{"compound": "wurtzite AsIn", "space_group": "#186", "method": "r2SCAN meta-GGA", "remark": "without LO-TO splitting", "highest-frequency Γ mode without LO–TO splitting [cm^-1]": 213, "measured": "AsIn (P63mc): highest zone-centre phonon = 217.2 cm⁻¹ (nanostructure, 78 K, Raman scattering)"}
{"compound": "ordered In0.5GaAl0.5O3", "space_group": "#8", "system": "biaxial ε_∥ = -1.6%, (001) plane", "method": "PBE+D4", "average electron effective mass [mₑ]": 0.23}
{"compound": "Fe2Ni", "space_group": "#139", "system": "initial space group I4/mmm", "method": "r2SCAN meta-GGA", "magnetic moment per atom [μB/atom]": 2.08}
{"compound": "Co2NbTa2", "space_group": "#127", "method": "DFT (PBE)", "unit-cell parameter a [angstrom]": 7.159, "lattice parameter c [angstrom]": 2.961}
{"compound": "CdCoO2", "space_group": "#115", "method": "PET-OMat-S (machine-learned potential)", "remark": "not the ground state; without LO-TO splitting", "highest-frequency Γ mode without LO–TO splitting [cm^-1]": 463}
{"compound": "ordered Sn0.4Si0.1Ge0.5", "space_group": "#44", "system": "biaxial ε_∥ = +3%, (001) plane", "method": "DFT (PBE)", "electronic density of states near the Fermi level (within about 0.2 eV) [states/eV per atom]": 0.116, "strain energy [meV per atom]": 12.47, "mean in-plane stress σ_∥ (positive = tensile) [GPa]": 2.259}
{"compound": "WO3", "space_group": "P4/nmm", "system": "+3% uniaxial strain along [110], other dimensions held", "method": "HSE06@PBE", "computed electronic band gap [eV]": 2.15, "measured": "unstrained WO3 (P21/c): band gap = 2.7 eV"}
{"compound": "CaMgNH", "space_group": "I41md", "method": "r2SCAN meta-GGA", "theoretical density [g/cc]": 2.459, "mean NN distance [angstrom]": 2.204}
{"compound": "CoTaW2", "space_group": "#216", "method": "DFT-LDA", "remark": "not the ground state", "magnetic moment per atom [μB/atom]": 0.30}
{"compound": "As2K2S6Sn", "space_group": "#147", "system": "uniaxial [11-20] strain of -1.5%", "method": "DFT (PBE)", "computed minimum direct energy gap [eV]": 1.290}
{"compound": "Au3Co3Mn2", "space_group": "#115", "method": "PW91", "remark": "doubtful: it includes the strain energy of another functional's geometry", "E_form [eV per atom]": 0.12}
{"compound": "PdS4Se2Ta2", "system": "2D sheet", "method": "DFT (PBE)", "remark": "doubtful: it includes the strain energy of another functional's geometry", "E_form [eV per atom]": -0.80}
{"compound": "BaFe2HfO6", "space_group": "R32", "method": "RPBE", "electronic density of states near the Fermi level (within about 0.2 eV) [states/eV per atom]": 0.479, "spin polarization around the Fermi energy [%]": -53.02, "largest local spin magnetic moment μ_spin [Bohr magnetons]": 2.746}
{"compound": "AlLa2O6Sc", "space_group": "#148", "system": "biaxial ε_∥ = +1%, (0001) plane", "method": "DFT (PBEsol)", "cell volume per atom [Å3/atom]": 12.1}
{"compound": "Ge2HfMgO5", "space_group": "#156", "method": "rVV10", "theoretical density [g/cc]": 5.150, "mean NN distance [angstrom]": 2.048, "unit-cell parameter a [angstrom]": 3.252, "lattice parameter c [angstrom]": 15.07, "average distance from the Hf site to its 6 nearest neighbors [angstrom]": 2.118}
{"compound": "CSi", "space_group": "#187", "system": "uniaxial [1-100] strain of +2%, laterally clamped", "method": "DFT (PBEsol)", "computed minimum direct energy gap [eV]": 1.826, "measured": "unstrained CSi (3C, F-43m): smallest direct gap = 6.0 eV (298 K)"}